Calculations on Fe2Ir3Al (space group P-3m1, No. 164) with r²SCAN yield a calculated density of 14.69 g/cm³, an energy of cohesion of 6.19 eV atom⁻¹ and a Fermi-level density of states of 0.33 per eV per atom.
With r²SCAN+rVV10, we obtain for Mg2RhH5 (space group I4mm, No. 107) a net spin moment of 0.00 μ_B/atom.
Calculations on LuOs2Si2 (space group I4/mmm, No. 139) with GGA-PBEsol yield a volume of 16.1 Å³/atom.
With HSE06, we obtain for ferric phosphate (space group C2, No. 5) a calculated bandgap of 4.28 eV.
With r²SCANh, we obtain for SrYb2O3 (space group P-3m1, No. 164) an E_f of -3.07 eV atom⁻¹.
Calculations on Na4SiSe4 (space group P-43n) with r²SCANh yield a net spin moment of 0.00 μ_B/atom.
With r²SCAN, we obtain for Sr6Au2N3Cl (space group P-3m1, No. 164) a volume of 23.8 Å³/atom.
With r²SCAN, we obtain for Bi2S11 (space group Pmn21, No. 31) an electronic part of the relative permittivity at the r²SCAN level of 5.05.
Calculations on Rb3Li2Mn3O8 (space group C2/m) with r²SCAN+U (remark: the magnetic order is undecided) yield a net spin moment of 0.12 μ_B/atom.
Calculations on Ba3Tl2Pb7 (space group C2/m, No. 12) with r²SCAN yield a net spin moment of 0.00 μ_B/atom.
Calculations on MgFe2P2 (space group I4/mmm) with r²SCAN yield a calculated bandgap of 0.00 eV.
Calculations on KCuF4 (space group P4/mbm) with r²SCAN yield a maximum local magnetic moment of 1.11 μB, a saturation magnetic polarisation J_s of 0.00 T and an energy advantage of parallel spin alignment over the best alternative arrangement of -210 meV per magnetic atom.
Calculations on CsTiVF6 (space group Imma, No. 74) (element: V) with PBEsol+U+V yield a mean Hubbard parameter U from linear-response calculations of 6.56 eV, a linear-response inter-site V averaged over the ligands of 1.55 eV and a d-orbital contribution to the valence band maximum from PBEsol+U+V of 77 %.
With r²SCAN+U fit to orders, we obtain for RbMnCl4 (space group R-3, No. 148) (transition: Curie) a MFA Curie temperature from a fit to different magnetic orderings of 397 K, a Curie–Weiss temperature Θ_CW from exchange parameters fitted to magnetic orderings of 397 K, a spin-wave bandwidth from exchange constants fitted to magnetic orderings of 99 meV and a spin wave stiffness coefficient from exchange constants fitted to spin configurations of 224 meV Å².
Calculations on MnNi6AlH (space group F-43m) (double counting: fixed, kelvin: 600) with PBEsol+DMFT at 600 K with a fixed double counting, paramagnetic yield a DMFT gap in the paramagnetic phase of 0.0 eV, a largest long-time local moment (z component, paramagnetic DMFT) of 3.6 μB and a maximum instantaneous local moment along a single axis (DMFT) of 3.76 μB.
Calculations on SbBrF2 (space group P21, No. 4) with r²SCAN+D4 yield a calculated density of 4.71 g/cm³.
Calculations on ZnNiMn3O8 (space group P1, No. 1) with GGA-PBE yield a maximum local magnetic moment of 2.37 μB, a saturation magnetic polarisation J_s of 0.62 T and an energy advantage of parallel spin alignment over the best alternative arrangement of -89 meV per magnetic atom.
Calculations on Ni3Pb2As2 (space group R-3m, No. 166) with r²SCAN yield a calculated density of 9.83 g/cm³, an energy of cohesion of 3.68 eV atom⁻¹ and a Fermi-level density of states of 0.62 per eV per atom.
Calculations on RbGd2AgS4 (space group Cmcm, No. 63) with r²SCAN+rVV10 yield a maximum local magnetic moment of 6.96 μB, a saturation magnetic polarisation J_s of 0.00 T and an energy advantage of parallel spin alignment over the best alternative arrangement of -4 meV per magnetic atom.
Calculations on LaGeI (space group P4/nmm, No. 129) with r²SCAN+rVV10 yield a volume of 30.8 Å³/atom.
With r²SCAN, we obtain for NaSr2ScSe4 (space group Cmmm) a volume of 27.6 Å³/atom.
With r²SCAN+rVV10, we obtain for LiSrBr3 (space group Pnma, No. 62) a calculated bandgap of 5.42 eV.
With r²SCAN, we obtain for Li2ScAlO4 (space group P2/m, No. 10) a calculated density of 3.42 g/cm³ and an energy of cohesion of 5.79 eV atom⁻¹.
Calculations on lithium fluorosulfonate (space group R-3, No. 148) with r²SCAN+rVV10 yield a net spin moment of 0.00 μ_B/atom.
With r²SCAN, we obtain for YNiIn (space group P-62m) a calculated density of 7.26 g/cm³, an energy relative to competing phases of 3 meV atom⁻¹, an energy of cohesion of 4.27 eV atom⁻¹ and a Fermi-level density of states of 0.88 per eV per atom.
Calculations on RbTaCl6 (space group Fm-3m) with r²SCAN+rVV10 yield a net spin moment of 0.00 μ_B/atom.
Calculations on Sc2Cu5Al (space group R-3m, No. 166) with r²SCAN yield a calculated density of 6.32 g/cm³, an energy of cohesion of 4.17 eV atom⁻¹ and a Fermi-level density of states of 0.57 per eV per atom.
With r²SCAN, we obtain for CZGSe (space group P-42c, No. 112) a volume of 21.8 Å³/atom. As measured, Cu2ZnGeSe4 (I-42m) has a volume of 21.73 Å³/atom (diffraction).
Calculations on SnVCl8 (space group P2/m) with r²SCAN+U+rVV10 yield a volume of 24.7 Å³/atom.
With GGA-PBE, we obtain for MgCoIO6 (space group P312, No. 149) (compare: mixture) a DFT-PBE atomic volume of 10.98 Å³/atom and a formation energy ΔE_f at the Perdew–Burke–Ernzerhof level of -1.042 eV atom⁻¹.
With r²SCAN, we obtain for Pr2NiScO6 (space group P21/c, No. 14) (remark: 4f levels left out) a calculated minimum direct energy gap of 1.04 eV.
Calculations on CeNH (space group F-43m, No. 216) with r²SCAN yield a net spin moment of 0.00 μ_B/atom.